Computed values

## tetragonal C2CsCu (space group P42/mmc)
DFT-r2SCAN results
static dielectric constant: 6.8

## monoclinic Lu2NbO8Ta (space group P2)
r²SCAN+D3(BJ) results
static dielectric constant: 17.0

## ZnAl2O4 spinel (space group Fd-3m), -2% biaxial strain in the (110) plane
r²SCAN+D3(BJ)-ATM results
static dielectric constant: 8.1
observed: unstrained ZnAl2O4 (Fd-3m): static permittivity 8.5 (microwave dielectric measurement)

## B-O5V2 (space group C2/c), [001]–[010] shear strain: +1.5%
DFT-PBEsol results
static dielectric constant: 80.7
observed: unstrained O5V2 (Pmmn): static permittivity 14

## Rb2SeCl4I2 (space group I4/mmm)
DFT-r2SCAN results
static dielectric constant: 11.3

## M'-YTaO4 (space group P2/c), +2% biaxial strain in the (100) plane, other dimensions held
DFT-PBEsol results
static dielectric constant: 18.8

## rhombohedral LuOPZn (space group R-3m), -2.4% axial strain along [1-100] at fixed cross-section
DFT-r2SCAN results
remark: doubtful
static dielectric constant: 17.2

## rhombohedral Li3NbS3Te (space group R3m), (0001)-plane biaxial strain: -1%
DFT-PBEsol results
static dielectric constant: 4.5